Computed values

Q: What does PBE+D3(BJ) give for ReWS2Se2 [P-6m2]?
A: The DOS within ~0.4 eV of EF is 0.374 states/eV per atom.

Task: estimate the GGA-PBE result for a sheet of PbGe3Se4 (remark: doubtful).
Answer: E_vac − E_VBM 4.80 eV

Q: What does HSE06@PBE give for the (11-20) surface of ferroelectric LiNbO3 [R3c] (7.7 Å film)?
A: The calculated energy gap is 4.59 eV.
Experimentally, bulk LiNbO3 (R3c) has an optical gap of 3.8 eV (single crystal, approximate, absorption edge at 330 nm).

Q: What does GGA-PBEsol give for PdRu [C2/m]?
A: The formation energy per atom is 0.22 eV/atom.

Q: What does r2SCAN meta-GGA give for a neutral Ru-on-B antisite (6-fold site) in Ru2B3 [P63/mmc] (40-atom cell)?
A: The DOS within ~0.4 eV of EF is 0.356 states/eV per atom.

Task: estimate the HSE06 hybrid DFT result for ordered In0.5GaAl0.5O3 [Cm].
Answer: calculated energy gap 3.99 eV

Task: estimate the PBE+D3(BJ) result for SiGeCO2 [C222_1].
Answer: electron effective mass m* 0.53 m0

Q: What does MACE-MPA-0 (machine-learned potential) give for Fe3Ge [Pm-3m]?
A: The cell volume per atom is 12.2 Å³/atom.
When Fe3Ge (P63/mmc) is measured, the volume is 12.21 Å³/atom (diffraction).